Simulation summary

formula	symmetry	case	method	remark	result	experimental value
Sr2Ti2As2H3(001) surface	I4/mmm	-	r²SCAN+rVV10	-	surface formation energy 1.1 J/m²	-
Cs2PdCl4	P4/mmm	interstitial H	r²SCAN+rVV10, against HSE06's band edges	-	Hi donor level below the CBM 1.47 eV; acceptor level above the VBM 2.67 eV; deepest defect energy level (above the VBM or below the CBM, whichever is closer) 1.47 eV	-
NbRuAs	Pnma	(210) surface	PET-MAD	-	MLIP molecular adsorption energy of N2 (MLIP-relaxed structures) -0.72 eV	-
PbCu2O2	C2/c	-	r²SCAN	-	heat of formation -0.8 eV atom⁻¹	-
Ca2MgGe2O7	P-421m	-	a hybrid's calculation of manganese's light (HSE06 ΔSCF on r²SCAN+U's structure, scaled to measurement)	-	Eem(Mn²⁺) 2.37 eV	-
Cu2ZrGa	Fm-3m	-	GGA-PBE	-	computed bandgap 0.0 eV	-
SiMe3(OMe), 140 °C	-	-	PBE-D3	-	saddle-point energy on oxide 0.86 eV; surface reaction energy on oxide -0.26 eV; log10 of the oxide selectivity 2.96	-
Bi5Cu4S10	C2/m	-	r²SCAN	-	heat of formation -0.4 eV atom⁻¹	-
dimer with O bridging H3CO–Si (left) and Si(NH)–H (right)	-	-	r²SCAN ΔSCF with a full core hole	-	O 1s BE shift 0.13 eV; Si 2p chemical shift for the right-hand atom 1.41 eV	-
Pa2NiIn4Te2	I4/mmm	-	r²SCAN	-	net magnetic moment μ 0.0 Bohr magnetons per atom	-
BaGa	Cmcm	-	r²SCAN+rVV10	-	heat of formation -0.5 eV atom⁻¹	-
TiNbPd8(001) surface	Pmm2	-	RPBE	-	hydrogen adsorption energy calculated with the RPBE functional -0.11 eV; *OH adsorption energy ΔE from RPBE 0.74 eV; ΔE_H* − ΔE_OH* from RPBE -0.85 eV	-
Y2CF2	P-3m1	-	HSE	-	heat of formation -2.6 eV atom⁻¹	-
RbGeCl3	R3c	-	r²SCAN+rVV10	-	ρ_calc 2.97 g/cm3; cohesive energy Ec 3.31 eV atom⁻¹	-
KAlF4	P4/mbm	-	r²SCAN	-	volume 13 Å³ per atom	volume = 13.04 Å³/atom (diffraction)
YAuTl	F-43m	-	r²SCAN	-	net magnetic moment μ 0.0 Bohr magnetons per atom	-
SrAcI5	P2/m	-	r²SCAN+rVV10	-	net magnetic moment μ 0.0 Bohr magnetons per atom	-
K3BaH5	P-3m1	-	r²SCAN	-	net magnetic moment μ 0.0 Bohr magnetons per atom	-
LiY2CCl2	P-3m1	face: (0 0 1)	r²SCAN	-	area-weighted mean surface energy from the Wulff construction 0.65 J/m²; largest {hkl} Wulff area fraction 41 %; degree of flatness of the equilibrium particle shape 2.1; crystal elongation from the Wulff construction 1; sphericity (Wulff construction) 0.83; formation energy ΔEf for a 5 nm crystallite -1.465 eV atom⁻¹	-
ZnAl3As4	P63mc	-	r²SCAN	-	net magnetic moment μ 0.0 Bohr magnetons per atom	-
LiSrPtSb(210) surface	F-43m	-	r²SCAN	perhaps lowered by a distortion	surface formation energy 0.3 J/m²	-
Cu2ZnI4	I-4	-	r²SCAN	-	heat of formation -0.4 eV atom⁻¹	-
ZrGeTe	I4/mmm	-	r²SCAN+rVV10	-	net magnetic moment μ 0.0 Bohr magnetons per atom	-
Na7B3N3Cl7	Pmm2	-	DD-RSH-CAM	-	offset of the lowest direct gap above the band gap calculated with DD-RSH-CAM 0.00 eV	-